r2SCAN with independent particles and HSE06's gap, where absorption reaches 1 per μm run on tetragonal BaIn2Se4 (barium indium selenide) in P4/nbm, gap: HSE06, wavelength: 589, thickness: 500 (remark: by direct transitions alone, 0.39 eV above the indirect gap) finished: threshold energy hν for an absorption coefficient of 1 per micron = 2.88 eV
r2SCAN+rVV10 run on Rb3Pt2Sc3S10 in Cm finished: D_calc = 4.08 g/cm³, atomization energy per atom = 4.70 eV/atom
r2SCAN+U run on orthorhombic lithium cobalt dioxide (LiCoO2) in Pna2_1 finished: maximum altermagnetic splitting ΔE_max = 0.10 eV, average altermagnetic spin splitting = 0.024 eV, stabilization energy of the best altermagnetic state over the best non-altermagnetic state = 16.1 meV per magnetic atom
r²SCAN run on BaCdOS in Cmcm finished: magnetization M = 0.00 Bohr magnetons per atom
r²SCAN run on hexagonal ordered Mg0.5Hg0.5 in P6_3/mmc finished: D_calc = 8.54 g/cm³, atomization energy per atom = 1.26 eV/atom, electronic DOS g(EF) = 0.34 per eV per atom
HSE06 run on NaLu2TaO4F4 in I-42m finished: calculated E_gap = 7.21 eV
r²SCAN run on hexagonal LiRaPt intermetallic in P6_3/mmc finished: D_calc = 8.86 g/cm³, atomization energy per atom = 3.45 eV/atom, electronic DOS g(EF) = 0.459 per eV per atom
DD-RSH-CAM run on Na3As-type trisodium phosphide finished: calculated E_gap = 1.46 eV
r2SCANh run on RbSb(AsO4)2 in P-3 finished: magnetization M = 0.00 Bohr magnetons per atom
HSE06 run on Pd5Cl14 in C2 finished: calculated E_gap = 1.64 eV
GW (G0W0@r2SCAN) run on cubic NaAg3S2 (sodium silver sulfide) in Fd-3m, start: r²SCAN finished: calculated E_gap = 2.11 eV
r2SCAN+rVV10 run on monoclinic Br1 H1 O1 Rb2 in P2_1/m finished: calculated E_gap = 4.03 eV
r²SCAN run on tetragonal ordered K0.5Li0.5N3 in I4/mcm finished: D_calc = 1.77 g/cm³, energy relative to the most stable decomposition products = 41 meV atom⁻¹, atomization energy per atom = 4.06 eV/atom
r²SCAN run on monoclinic LiV2S4 (lithium vanadium sulfide) in C2/m (remark: the magnetic order is undecided) finished: magnetization M = 0.43 Bohr magnetons per atom
r²SCAN run on RbHgI3 in P-1 finished: heat of formation = -0.87 eV/atom
r2SCAN+rVV10 run on tetragonal Ta4NiSi (tantalum nickel silicide) in P4/mcc finished: D_calc = 14.34 g/cm³, atomization energy per atom = 7.63 eV/atom, electronic DOS g(EF) = 0.69 per eV per atom
PBE run on HoNiO3 in Pnma finished: heat of formation = -2.20 eV/atom
r2SCAN+U run on orthorhombic KNd2NiO5 (potassium neodymium nickel oxide) in Immm finished: heat of formation = -2.60 eV/atom
RPBE against the same mixture run on LiRhSiO4 in Imma, compare: mixture finished: energy above the competing-phase mixture (RPBE) = 51 meV atom⁻¹
PBE run on MnCuAs in Pnma finished: heat of formation = -0.03 eV/atom
PBE run on tetragonal CaW2B2 (calcium tungsten boride) in I4/mmm finished: magnetization M = 0.00 Bohr magnetons per atom
r2SCAN, of the electrons alone run on tetragonal mercury monobromide (HgBr) in I4/mmm finished: refractive index = 2.412, optical birefringence = 0.742 [lab value: refractive index = 2.7 (at 10600 nm, along c)]
r²SCAN run on monoclinic copper antimony disulphide (CuSbS2) in C2/c, NSP calculation finished: volume = 21.6 Å^3/atom [lab value: CuSbS2 (Pnma): volume = 20.69 Å³/atom (diffraction)]
r²SCAN run on rhombohedral NaCuV2O6 (sodium copper vanadium oxide) in R3 finished: heat of formation = -2.18 eV/atom
r2SCAN+U fit to orders run on MnFe2O4 in Imma, transition: Curie finished: mean-field TC from exchange constants fitted to the energies of magnetic configurations = 1086 K
r²SCAN run on rhombohedral Y3Pt2 intermetallic in R-3 finished: volume = 24.3 Å^3/atom
r²SCAN run on cubic FeRh4Al3 intermetallic in Im-3m finished: D_calc = 8.59 g/cm³, energy relative to the most stable decomposition products = -6 meV atom⁻¹, atomization energy per atom = 5.60 eV/atom, electronic DOS g(EF) = 0.33 per eV per atom
r²SCAN run on tetragonal ordered Cd0.625Zn0.375Se0.5S0.5 in P-4 finished: magnetization M = 0.00 Bohr magnetons per atom
HSE06 run on CoMnFe2O6 in R3 finished: calculated minimum direct energy gap = 2.25 eV, D_calc = 5.46 g/cm³
HSE06 run on orthorhombic LaLuS3 (lanthanum lutetium sulfide) in Cmcm finished: calculated E_gap = 1.54 eV
r²SCAN run on Pd4Se in P-421c finished: calculated E_gap = 0.00 eV [lab value: band gap = 0 eV (a metal, no gap)]
r2SCAN+rVV10 run on tetragonal MgNiO2 (magnesium nickel oxide) in P4/mmm finished: magnetization M = 0.00 Bohr magnetons per atom